Computed values

crystal & symmetry & system & theory & remark & result & observed \\
\hline
VWCo2Sb2 & P-4m2, tetragonal & - & PBEsol & - & ΔEf 0.05 eV/atom & - \\
NbRuAs & F-43m & - & PBEsol & - & B0 201 GPa & - \\
CuTl3Sb2Te2 & P-4m2, tetragonal & - & r²SCAN & - & average volume per atom 34.5 Å³ per atom & - \\
V2NbSb & Ama2, orthorhombic & on the lattice of Ti2NbSb & LDA & - & DOS within ~0.2 eV of EF 0.791 states/eV per atom & - \\
CsIO3 & Pmn2_1, orthorhombic & - & r²SCAN & - & theoretical Eg (direct) 3.387 eV & CsIO3 (R3m): band gap = 4.2 eV (powder) \\
Ac2SeSBr2 & P-4m2 & - & r²SCAN & - & ε(0) 12.7 & - \\
Li3TbBi2 & P-3m1, trigonal & - & LDA & - & magnetization M 0.97 μ_B/atom & - \\
Cd3AsBr3 & Pm, monoclinic & - & AM05 & - & hole effective mass (harmonic mean over directions) 0.231 m0 & - \\
RbPbIrH6 & P3m1, trigonal & on the lattice of CsPbIrH6 & HSE06 & - & theoretical band gap 2.84 eV & - \\
CaCdZnO3 & P21/m & - & PET-OMAD-S (machine-learned potential) & - & lowest zone-center optical phonon frequency (negative if imaginary) 89.78 cm-1; direction-averaged lattice contribution to the thermal conductivity at 300 K 2.309 W/m·K; average lattice thermal conductivity of the isotopically pure crystal at 300 K 2.317 W/m·K & - \\
TaVCu6Zn4 & I4/mmm, tetragonal & +2.4% shear strain between [110] and [001] & r²SCAN & - & DOS within ~0.4 eV of EF 0.472 states/eV per atom; E_strain 2.294 meV/atom; τ 2.411 GPa & - \\
Sc5In3N8 & R-3m, rhombohedral & - & HSE06 & - & ΔEf -1.18 eV/atom & - \\
NaAlPoTe & Ima2 & - & r²SCAN & - & average volume per atom 30.7 Å³ per atom & - \\
B2 TiRu & Pm-3m, cubic & - & PBEsol & - & DOS within ~0.2 eV of EF 0.252 states/eV per atom; mean Fermi speed 7.348 10⁵ m/s & - \\
Cs2SrMgBi2 & P-4m2, tetragonal & - & PBE0 & - & average volume per atom 44.3 Å³ per atom & - \\
CaLaPdZn2 & C2 & - & HISS & - & DOS within ~0.4 eV of EF 0.499 states/eV per atom; mixing enthalpy with respect to Immm Ca2PdZn2 and Immm La2PdZn2 8.325 meV/atom & - \\
SnSe2 & I-42d & -4.5% uniaxial strain along [110] & GAM & - & theoretical Eg (direct) 1.259 eV & SnSe2 (phase not stated): smallest direct gap = 1.97 eV (single crystal, 77 K, allowed direct transitions, n-type, optical absorption) \\
LiCaZrAu & F-43m & - & PET-MAD-S 1.6 (machine-learned potential) & without LO-TO splitting & highest Γ-point phonon frequency 333 cm-1 & - \\
VS2 & R-3m, rhombohedral & +1.6% biaxial strain in the (0001) plane & r²SCAN+D3(BJ) & - & average volume per atom 17.7 Å³ per atom & - \\
Rh4NiPtAl6 & I4/mmm, tetragonal & - & HSE06 & - & DOS within ~0.4 eV of EF 0.305 states/eV per atom & - \\
Ca2AgSn & Fm-3m, cubic & - & PBEsol & - & DOS within ~0.2 eV of EF 0.428 states/eV per atom; mean Fermi speed 5.840 10⁵ m/s; Drude ħω_p (rms average over x, y and z) 4.238 eV; orientation-averaged ρλ product 17.07 10⁻¹⁶ Ω m² & - \\
Hg3Zn2S4Te & R3m, rhombohedral & - & Stillinger-Weber (force field) & - & lowest zone-center optical phonon frequency (negative if imaginary) 34.17 cm-1 & - \\
TiW5Al2C4 & P3m1 & - & r²SCAN & - & volumetric mass density 11.94 g/cm³; average nearest-neighbor distance 2.228 angstrom; lattice parameter a 3.023 angstrom; lattice parameter c 18.80 angstrom; average distance from the W site to its first coordination shell 2.152 angstrom & - \\
In3Al2As3Sb2 & R3m, rhombohedral & -1.5% biaxial strain in the (10-10) plane & PBEsol & - & average volume per atom 28.0 Å³ per atom & - \\
LiLuNiSn & F-43m & - & MACE-MPA-0 (machine-learned potential) & - & ΔEf -0.59 eV/atom & - \\
V3MoSi2 & Cmmm & on the lattice of Ti3MoSi2 & PBEsol & - & lowest zone-center optical phonon frequency (negative if imaginary) 128.1 cm-1 & - \\
Pt6CdAg3 & Pm, monoclinic & +0.75% biaxial strain in the (010) plane & r²SCAN+SOC & - & DOS within ~0.2 eV of EF 0.540 states/eV per atom & - \\
TaSn3S4Se4 & P3m1, trigonal & - & HSE06+D3(BJ) & - & ΔEf -0.40 eV/atom & - \\
ZnAl2GeN4 & I-42m, tetragonal & - & HSE06 & without LO-TO splitting & highest Γ-point phonon frequency 761 cm-1 & - \\
Li2S & Pnma, orthorhombic & - & HSE06 & - & lattice parameter a 6.262 angstrom; lattice parameter b 3.786 angstrom; lattice parameter c 7.199 angstrom; volumetric mass density 1.788 g/cm³; average nearest-neighbor distance 2.414 angstrom; average distance between Li and its 3 nearest neighbours 2.470 angstrom & Li2S (Fm-3m): density = 1.66 g/cm³ \\
ZrAs2O6F2 & P-3m1, trigonal & - & rVV10 & - & lowest zone-center optical phonon frequency (negative if imaginary) -42.49 cm-1 & - \\
YSO & Cmce, orthorhombic & on the lattice of LaSO & HISS & - & theoretical band gap 2.61 eV & - \\